First-principles data

## Cr5Al (space group Cmmm, orthorhombic), (1 0 0) slab, 8.2-Å-thick slab
BLYP results
remark: doubtful
magnetic moment: 0.38 μB per atom

## MoGaO4 (space group I41md, tetragonal), (1 1 0) slab, 9.2-Å-thick slab
DFT (r2SCAN) results
magnetic moment: 0.17 μB per atom

## FeIr2Rh (space group Pmm2, orthorhombic), (1 1 0) slab, 4.3-Å-thick slab
DFT (PBEsol) results
remark: not the ground state
magnetic moment: 0.70 μB per atom

## FeCo2Pt (space group I-4m2, tetragonal)
DFT (r2SCAN) results
magnetic moment: 1.78 μB per atom

## PdNiF2 (space group R-3m, rhombohedral), (11-20) slab, 8.6-Å-thick slab
hybrid DFT (HSE06) results
magnetic moment: 0.50 μB per atom

## UCu2Si2 (space group I4/mmm, tetragonal)
DFT (r2SCAN) results
magnetic moment: 0.53 μB per atom
experiment: net moment = 0.35 μB/atom (at 2 K, by magnetisation measurements, on a single crystal)

## CoNi3Cu3 (space group R3m), (11-20) surface, 6.2 Å film
GAM results
magnetic moment: 0.55 μB per atom

## MoPt6Ni5, (001)-cut slab, ~11 Å slab cut parallel to {110} of the tetragonal parent structure, with Pd occupying the outermost Ni sites
DFT (PBEsol) results
magnetic moment: 0.14 μB per atom

## YMn2Si2 (space group I4/mmm)
DFT (r2SCAN) results
magnetic moment: 0.81 μB per atom

## RhCo2Ni2Al5 (space group P4/mmm, tetragonal), (1 1 0) slab, 8.1-Å-thick slab
DFT (PBEsol) results
magnetic moment: 0.07 μB per atom

## MgMnAu2 (space group P4/mmm)
mBEEF results
magnetic moment: 1.10 μB per atom

## CoPt4, (10-11)-cut slab, ≈7-Å-thick layer, film plane {733} in the underlying cubic frame, outermost Pt exchanged for Pd
DFT (PBEsol) results
magnetic moment: 0.54 μB per atom

## LaFe2Si, (11-20)-cut slab, ~8 Å thick, indexed on the ordered crystal's axes, outermost Fe replaced by Os
DFT (r2SCAN) results
magnetic moment: 0.59 μB per atom

## Ru2CoAl2 (space group I4/mmm, tetragonal)
DFT (r2SCAN) results
magnetic moment: 0.63 μB per atom

## Mn2FePdCo2 (space group P4mm, tetragonal)
DFT (r2SCAN) results
magnetic moment: 2.33 μB per atom

## Mn2FeB2 (space group P4/mbm), (101) surface, 6.4 Å film
HISS results
magnetic moment: 1.76 μB per atom

## NaPrO2 (space group I41/amd, tetragonal), (0 0 1) slab, 5.4-Å-thick slab
DFT (r2SCAN) results
magnetic moment: 0.50 μB per atom

## V2Te3 (space group R-3)
AM05 results
remark: not the ground state
magnetic moment: 0.67 μB per atom

## La2RuAlO6 (space group R-3, rhombohedral), (11-20) slab, 8.3-Å-thick slab
DFT (r2SCAN) results
magnetic moment: 0.10 μB per atom

## scheelite-type NdAsO4
DFT (r2SCAN) results
magnetic moment: 0.50 μB per atom

## Fe9AlGa2 (space group P-3m1, trigonal)
HSE03 results
magnetic moment: 2.11 μB per atom

## TaMn4Al3 (space group P4/mmm), (110) surface, 10.6 Å film
HISS results
magnetic moment: 1.67 μB per atom

## Mg3MnO4 (space group I4/mmm, tetragonal), (1 0 0) slab, 6.4-Å-thick slab
DFT (PBEsol) results
remark: not the ground state
magnetic moment: 0.62 μB per atom

## MgTiCuIn, (110) film, about 11 Å thick, with Al for the outermost In
hybrid DFT (HSE06) results
magnetic moment: 0.32 μB per atom

## CoNi2Cu3 (space group Pm, monoclinic)
HSE12s results
magnetic moment: 0.68 μB per atom

## VMoS2Te2 (space group Cm, monoclinic)
r²SCAN+D3(BJ) results
magnetic moment: 0.16 μB per atom

## CaMn4Ge6 (space group I-42m, tetragonal), (0 0 1) slab, 4.4-Å-thick slab
DFT (r2SCAN) results
magnetic moment: 1.44 μB per atom

## FeCo6Ni2, (001) film, about 10 Å thick (on the ordered crystal's own axes), with Pt for the outermost Co
DFT (PBEsol) results
magnetic moment: 1.25 μB per atom

## Ti6Al2C (space group Fm-3m), (111) surface, 4.7 Å film
BEEF-vdW results
magnetic moment: 0.70 μB per atom

## Fe5CoNi4, (110)-cut slab, approximately 8 Å in thickness, {310}-oriented with respect to the parent tetragonal axes
DFT (PBEsol) results
magnetic moment: 1.78 μB per atom

## PuTe2 (space group P4/nmm, tetragonal)
DFT (LDA) results
magnetic moment: 1.70 μB per atom

## Sc2MnFeCGe2 (space group Cm), (010) surface, 9.2 Å film
DFT (r2SCAN) results
magnetic moment: 0.62 μB per atom